First-principles data

The (112̄0) facet of trigonal TlGeSbBr₆ (P312) (7.1 Å thick film) was studied in DFT (PBEsol) (remark: doubtful: the cells may differ in a second way, such as a distortion that only some of them made, so their differences needn't come from the stated change), where its calculated VBM–CBM gap equals 2.12 eV.
orthorhombic lithium hydrogen selenide (Ama2) was studied in hybrid DFT (HSE06), where its calculated VBM–CBM gap equals 3.78 eV.
The (100) facet of tetragonal AuCuRb₂Cl₂Br₄ (I4/mmm) (14.8 Å thick film) was studied in HISS, where its calculated VBM–CBM gap equals 1.43 eV.
The (100) facet of tetragonal CuAg₂SbSe₄ (I4̄2m) (14.3 Å thick film) was studied in DFT (PBEsol), where its calculated VBM–CBM gap equals 0.00 eV.
The (100) facet of tetragonal NiPtFeMo (I4̄m2) (7.2 Å thick film) was studied in DFT (r2SCAN) (remark: doubtful), where its calculated VBM–CBM gap equals 0.00 eV.
Within DFT (r2SCAN), Hf2FeCo3Ni3 (P1) is found to have a calculated VBM–CBM gap of 0.00 eV.
The (010) facet of orthorhombic rhodium sesquisulfide (Pbcn) (8.9 Å thick film) was studied in hybrid DFT (HSE06), where its calculated VBM–CBM gap equals 0.60 eV. Measurements on bulk Rh2S3 (Pbcn) find a band gap of 0.8 eV (300 K, thermal activation).
A free-standing 2D crystal of rhombohedral germanium diiodide (R3̄m) (N = 3 layers) was studied in DFT (PBEsol), where its calculated VBM–CBM gap equals 1.92 eV. Experimentally, bulk GeI2 (P-3m1) has a band gap of 2.59 eV (optical measurement).